Computed values

compound & symmetry & case & method & remark & result & experiment \\
\hline
hexagonal W$_3$MoSe$_8$ & P$\bar{6}$m2, no. 187 & - & HSE06+D3(BJ) & - & calculated largest energy gap near the Fermi level 1.462 eV; calculated energy separation between the highest filled and lowest empty states 1.462 eV & - \\
tetragonal Ba$_2$CuBiO$_6$ & I4/mmm, no. 139 & - & HSE12s & - & calculated largest energy gap near the Fermi level 1.167 eV; calculated energy separation between the highest filled and lowest empty states 1.167 eV & - \\
Ba3VO6 & Cmc21 & Cs substituting for Ba (7-fold site), 8.33% Cs & HSE06 & doubtful & calculated largest energy gap near the Fermi level 1.487 eV & - \\
triclinic ZnIn$_2$S$_2$Se$_2$ & P1, no. 1 & As dopant on a Se site (AsSe) (site 2 of 2), site fraction 1/10 & HSE06 & - & calculated largest energy gap near the Fermi level 1.517 eV; calculated energy separation between the highest filled and lowest empty states 1.517 eV; net spin magnetic moment per cell 1 μ_B; largest on-site spin moment 0.457 μ_B & - \\
tetragonal platinum(II) sulfide & - & (001) biaxial strain, ε$_∥$ = +1.5% & PBEsol & - & calculated largest energy gap near the Fermi level 0.453 eV; calculated energy separation between the highest filled and lowest empty states 0.453 eV & unstrained PtS (P42/mmc): optical gap 0.8 eV (298 K) \\
Cs6Fe2O5 & Cm & K substituting for Cs (18-fold site), 1 in 12 & HSE06 & - & calculated largest energy gap near the Fermi level 2.617 eV; calculated energy separation between the highest filled and lowest empty states 2.617 eV; net spin magnetic moment per cell 0.000 μ_B; largest on-site spin moment 3.399 μ_B & - \\
triclinic Cu$_2$ZnSnSSe$_3$ & P1, no. 1 & In dopant on a Sn site (InSn), site fraction 1/4 & r2SCAN+rVV10 & - & calculated largest energy gap near the Fermi level 0.297 eV; calculated energy separation between the highest filled and lowest empty states 0.000 eV & Cu2ZnSn(S0.25Se0.75)4 (alloy, kesterite, I-4): optical gap 1.1 eV (film, solar cell absorber, S/(S+Se) ratio by EDS, external quantum efficiency) \\
AgBC4N4 & P-43m & W substituting for Ag, 1 in 4 & DD-RSH-CAM & - & calculated largest energy gap near the Fermi level 3.362 eV; net spin magnetic moment per cell 1 μ_B; largest on-site spin moment 0.213 μ_B & - \\
monoclinic Ag$_3$PtF$_7$ & Cm, no. 8 & neutral Pt self-interstitial (Pt$_{i}$), 33-atom supercell & PBEsol & - & calculated largest energy gap near the Fermi level 0.966 eV; calculated energy separation between the highest filled and lowest empty states 0.966 eV & - \\
Mg2ZrTiO6 & P4mm & - & SCAN+rVV10 & - & calculated largest energy gap near the Fermi level 3.318 eV; calculated energy separation between the highest filled and lowest empty states 3.318 eV & - \\
GaBNP & - & In dopant on a Ga site (InGa) in a sheet, site fraction 1/8 & HISS & - & calculated largest energy gap near the Fermi level 2.623 eV; calculated energy separation between the highest filled and lowest empty states 2.623 eV & - \\
orthorhombic YLu$_2$TaO$_7$ & Cmcm, no. 63 & Hf dopant on a Lu site (HfLu), site fraction 1/8 & r2SCAN+D3(BJ)-ATM & - & calculated largest energy gap near the Fermi level 2.246 eV; calculated energy separation between the highest filled and lowest empty states 1.081 eV & - \\
orthorhombic GaAl$_3$P$_3$As & Amm2, no. 38 & neutral As on the Al site (AsAl) (next to 4 P), 32-atom supercell & RS-DDH & - & calculated largest energy gap near the Fermi level 0.743 eV; calculated energy separation between the highest filled and lowest empty states 0.743 eV & - \\
rhombohedral MgHgS$_2$ & R$\bar{3}$m, no. 166 & - & HSE06 & - & calculated largest energy gap near the Fermi level 2.508 eV; calculated energy separation between the highest filled and lowest empty states 2.508 eV & - \\
rhombohedral CdZnSeTe & R3m, no. 160 & - & HSE06 & - & calculated largest energy gap near the Fermi level 0.841 eV; calculated energy separation between the highest filled and lowest empty states 0.841 eV & - \\
triclinic HgZnC$_4$N$_4$Se$_4$ & P1, no. 1 & - & HSE06 & - & calculated largest energy gap near the Fermi level 3.553 eV; calculated energy separation between the highest filled and lowest empty states 3.553 eV & - \\
MgLaNO & Pmc21 & Al substituting for Mg, 1 in 8 & PBEsol+D3 & - & calculated largest energy gap near the Fermi level 0.844 eV; calculated energy separation between the highest filled and lowest empty states 0.000 eV & - \\
monoclinic Pb₄SSeTe₂ & P2/m, #10 & - & M08-HX & - & calculated largest energy gap near the Fermi level 3.286 eV; calculated energy separation between the highest filled and lowest empty states 3.286 eV & - \\
SrSeO3 & Pnma & S substituting for Se, 1 in 8 & DSH & - & calculated largest energy gap near the Fermi level 6.726 eV; calculated energy separation between the highest filled and lowest empty states 6.726 eV & - \\
tetragonal Cs$_2$Ca$_2$PAs & P4mm, no. 99 & Na dopant on a Ca site (NaCa), site fraction 1/8 & r2SCAN+D4 & - & calculated largest energy gap near the Fermi level 1.745 eV; calculated energy separation between the highest filled and lowest empty states 0.000 eV & - \\
trigonal Hg$_2$ZnTe$_3$ & P3m1, no. 156 & Li dopant on a Hg site (LiHg) (site 1 of 2), site fraction 1/8 & HSE06 & - & calculated largest energy gap near the Fermi level 0.788 eV; calculated energy separation between the highest filled and lowest empty states 0.000 eV & - \\
rhombohedral La$_6$UO$_{12}$ & R$\bar{3}$, no. 148 & - & r2SCAN & - & calculated largest energy gap near the Fermi level 2.220 eV; calculated energy separation between the highest filled and lowest empty states 2.220 eV & - \\
monoclinic Ba$_2$LaTaO$_6$ & C2/m, no. 12 & Sc dopant on a Ta site (ScTa), site fraction 1/4 & HSE06 & - & calculated largest energy gap near the Fermi level 4.255 eV; calculated energy separation between the highest filled and lowest empty states 0.175 eV; net spin magnetic moment per cell 2 μ_B; largest on-site spin moment 0.371 μ_B & - \\
CaMgRuH6 & F-43m & Be substituting for Mg, 1 in 8 & evGW0@PBEsol & - & calculated largest energy gap near the Fermi level 3.755 eV; calculated energy separation between the highest filled and lowest empty states 3.755 eV & - \\
wurtzite GaP & P63mc & - & LDA & - & calculated largest energy gap near the Fermi level 1.238 eV; calculated energy separation between the highest filled and lowest empty states 1.238 eV & GaP (P63mc): band gap 2.19 eV (nanostructure, film, 10 K, photoluminescence excitation) \\
Zn3Mo2O9 & P21/m & Re substituting for Zn (site 3 of 3), 1 in 6 & HSE06 & - & calculated largest energy gap near the Fermi level 2.506 eV; calculated energy separation between the highest filled and lowest empty states 1.412 eV; net spin magnetic moment per cell 1 μ_B & - \\
monoclinic Zn$_7$S$_4$Se$_3$ & Cm, no. 8 & - & RS-DDH+SOC & - & calculated largest energy gap near the Fermi level 2.751 eV; calculated energy separation between the highest filled and lowest empty states 2.751 eV & - \\
trigonal KAg$_3$CdC$_6$N$_6$ & P312, no. 149 & - & HSE06 & - & calculated largest energy gap near the Fermi level 3.448 eV; calculated energy separation between the highest filled and lowest empty states 3.448 eV & - \\
MnB2TiO6 & R-3 & neutral Li interstitial, 40-atom cell & HSE06 & - & calculated largest energy gap near the Fermi level 2.388 eV; net spin magnetic moment per cell 21 μ_B; largest on-site spin moment 4.458 μ_B & - \\
monoclinic Mg$_2$TeO$_5$ & C2/c, no. 15 & neutral Te vacancy (VTe), 48-atom supercell & HSE06 & - & calculated largest energy gap near the Fermi level 2.051 eV; calculated energy separation between the highest filled and lowest empty states 2.051 eV; net spin magnetic moment per cell 6 μ_B; largest on-site spin moment 1.163 μ_B & - \\
orthorhombic Zn$_2$SnGeN$_4$ & Pmn2$_1$, no. 31 & S dopant on a N site (SN) (site 1 of 3), site fraction 1/16 & HSE06 & - & calculated largest energy gap near the Fermi level 1.632 eV; calculated energy separation between the highest filled and lowest empty states 0.000 eV & - \\
2H-silver aluminate & - & P dopant on an O site (PO), site fraction 1/16 & r2SCAN & - & calculated largest energy gap near the Fermi level 0.572 eV; calculated energy separation between the highest filled and lowest empty states 0.000 eV & undoped AgAlO2 (β, cristobalite type): band gap 2.83 eV \\